Compound	Space group	Case	Functional	Remark	E$_{form}$ [eV atom⁻¹]	measured
wurtzite AlP	P6$_{3}$mc	-	WC	doubtful: it includes the strain energy of another functional's geometry	-0.60	AlP (sphalerite, F-43m): formation enthalpy = -166.6 kJ/mol
double perovskite Ba$_{2}$ScTaO$_{6}$	Fm$\bar{3}$m	-	LDA	-	-3.74	-
monoclinic InSe	-	-	PBE+D3	doubtful: it includes the strain energy of another functional's geometry	-0.53	InSe (phase not stated): formation enthalpy = -28.2 kcal/mol (298 K, combustion calorimetry)
trigonal ZrTe$_{2}$	P$\bar{3}$m1	-	optB88-vdW	doubtful: it includes the strain energy of another functional's geometry	-0.89	formation enthalpy = -294.1 kJ/mol (powder, 298.15 K, fluorine combustion calorimetry)
BiSbTeSe$_{2}$	-	two-dimensional structure	PBE+D3(BJ)	doubtful: it includes the strain energy of another functional's geometry	-0.19	-
Ti2VN3	I4/mmm	-	r2SCAN+rVV10	doubtful: it includes the strain energy of another functional's geometry	-1.78	-
tetragonal ScNbO$_{4}$	I4$_{1}$/a	-	PBEsol	-	-3.17	-
monoclinic BaSrF$_{2}$ClI	Pm	-	SevenNet-l3i5+D3(BJ) (machine-learned potential)	-	-3.25	-
tetragonal WB	-	-	PBE	-	-0.37	formation enthalpy = -66.1 kJ/mol (tetragonal, 298 K)
B27 TiSi	-	-	LDA	doubtful: it includes the strain energy of another functional's geometry	-0.84	formation enthalpy = -164.6 kJ/mol (298 K)
monoclinic BaPbN$_{2}$C$_{2}$S$_{2}$Cl$_{2}$	Pm	-	LAK	doubtful: it includes the strain energy of another functional's geometry	-0.97	-
monoclinic YInGa$_{4}$Al$_{2}$N$_{8}$	Cm	-	RPBE	doubtful: it includes the strain energy of another functional's geometry	-0.47	-
monoclinic Pb$_{3}$Hf$_{2}$TiO$_{9}$	Cm	-	SevenNet-0 (machine-learned potential)	-	-2.52	-
rhombohedral InNbSi$_{2}$	R3m	-	PBE	doubtful: it includes the strain energy of another functional's geometry	0.12	-
monoclinic Ga$_{2}$PSb	Pm	-	PBEsol	-	-0.21	-
ScNbPTe2	R3m	-	PET-MAD-S 1.6 (machine-learned potential)	doubtful: it includes the strain energy of another functional's geometry	-0.99	-
orthorhombic Ni$_{6}$Sn$_{2}$BiSb	Pmm2	-	PBEsol	-	-0.13	-
monoclinic Ru$_{3}$Ga$_{4}$	C2/m	-	r2SCAN	doubtful: it includes the strain energy of another functional's geometry	-0.06	-
thortveitite (Sc$_{2}$Si$_{2}$O$_{7}$)	C2/m	-	MACE-MPA-0 (machine-learned potential)	-	-3.34	-
VSnS2Se2	Pm	-	LDA	doubtful: it includes the strain energy of another functional's geometry	-0.56	-
orthorhombic Pt$_{2}$CoNi$_{5}$	Immm	-	MACE-MPA-0 (machine-learned potential)	-	-0.03	-
LiBiO3	R-3c	-	AM05	-	-1.08	-
monoclinic NiCu$_{4}$Al$_{5}$	Cm	-	MACE-MPA-0 (machine-learned potential)	-	-0.31	-
orthorhombic Si$_{3}$Ge$_{2}$Sn	Imm2	-	LDA	doubtful: it includes the strain energy of another functional's geometry	0.08	-
ScIn3O6	Pc	-	PBE	-	-2.01	-
monoclinic AlInP$_{2}$	Cm	-	PBE+D3	doubtful: it includes the strain energy of another functional's geometry	-0.44	-
trigonal Cs$_{3}$BiSbBr$_{9}$	P3m1	-	r2SCAN	doubtful: it includes the strain energy of another functional's geometry	-1.51	-
monoclinic InGa$_{2}$Al$_{4}$PAs$_{6}$	Cm	-	r2SCAN	doubtful: it includes the strain energy of another functional's geometry	-0.54	-
Sc3GaIn2N6	Pm	-	PBEsol	-	-0.98	-
monoclinic Bi$_{2}$Sb$_{2}$S$_{3}$Te$_{3}$	Cm	-	PET-OMAD-S+D3(BJ) (machine-learned potential)	-	-0.28	-
rhombohedral Sn$_{4}$S$_{5}$Se$_{3}$	R3m	-	MACE-MPA-0 (machine-learned potential)	-	-0.38	-
monoclinic PtSSe	P2$_{1}$/m	-	MACE-MPA-0 (machine-learned potential)	doubtful: it includes the strain energy of another functional's geometry	-0.32	-